First-principles data

compound & space group & system & method & cell volume per atom [A^3/atom] & lab value \\
\hline
SrLaZn2Si2 & P-3m1 & +2.25% biaxial strain in the (0001) plane & WC & 23 & - \\
rock salt lanthanum mononitride & - & at 3 GPa & DFT-LDA & 17 & LaN (Fm-3m) at ambient pressure: volume 18.62 Å³/atom (diffraction) \\
BaSrCa₄P₂As₂ & I4mm & - & PBEsol+D3(BJ) & 33 & - \\
C₉H₉NO₂ & P1̄ & +1.2% biaxial strain in the (001) plane & HSE06+D3 & 9 & unstrained C9H9NO2 (P-1): volume 9.22 Å³/atom (150 K, diffraction) \\